Computed values

Q: What does GW (G0W0@r2SCAN) give for AgLi<sub>2</sub>LaP<sub>2</sub> (P-3m1, trigonal) (-1.5% uniaxial strain along [0001])?
A: The theoretical min. direct gap is 0.700 eV.

Q: What does HSE06 give for chalcopyrite AgInS2 (I-42d) (-4.5% biaxial strain in the (001) plane)?
A: The theoretical min. direct gap is 1.461 eV.
Measurements on unstrained AgInS2 (chalcopyrite, I-42d) find a band gap of 1.91 eV (300 K, direct, unpolarised light, photoconductivity).

Q: What does TM give for ZrSnO<sub>4</sub> (I-4m2, tetragonal) (+2.4% biaxial strain in the (001) plane, other dimensions held)?
A: The theoretical min. direct gap is 3.196 eV.

Task: estimate the LDA result for In<sub>2</sub>AlGaSe<sub>4</sub> (P1, triclinic) (+1.6% biaxial strain in the (001) plane).
Answer: theoretical min. direct gap 0.790 eV

Q: What does HSE06 give for Al<sub>2</sub>SSe<sub>2</sub> (Cm, monoclinic)?
A: The theoretical min. direct gap is 2.304 eV.

Task: estimate the revPBE0 result for InAl<sub>2</sub>GaBAs<sub>5</sub> (Cm, monoclinic) (+2% biaxial strain in the (001) plane).
Answer: theoretical min. direct gap 2.068 eV

Task: estimate the HISS result for ZrS2 (P63mc) (+3% uniaxial strain along [11-20], other dimensions held).
Answer: theoretical min. direct gap 2.819 eV

Q: What does HSE06 give for Cd<sub>5</sub>PbS<sub>4</sub>Se<sub>2</sub> (P3m1, trigonal)?
A: The theoretical min. direct gap is 1.842 eV.

Q: What does AM05 give for cotunnite-type CaF<sub>2</sub>?
A: The theoretical min. direct gap is 7.789 eV.
As measured, CaF2 (Fm-3m) has a smallest direct gap of 12.1 eV (far-UV reflectance).

Q: What does HSE06 give for Li<sub>2</sub>RbPS<sub>4</sub> (I-42m, tetragonal)?
A: The theoretical min. direct gap is 3.625 eV and the directionally averaged hole effective mass (harmonic mean) is 2.093 m_0.

Q: What does rVV10 give for CdSnS<sub>3</sub> (R-3, rhombohedral) (remark: doubtful: the gap is so narrow that the bands may be crossed or inverted)?
A: The theoretical min. direct gap is 0.323 eV.

Q: What does HSE12s give for BeMg<sub>3</sub>Se<sub>2</sub>Te<sub>2</sub> (Pmm2, orthorhombic)?
A: The theoretical min. direct gap is 2.887 eV.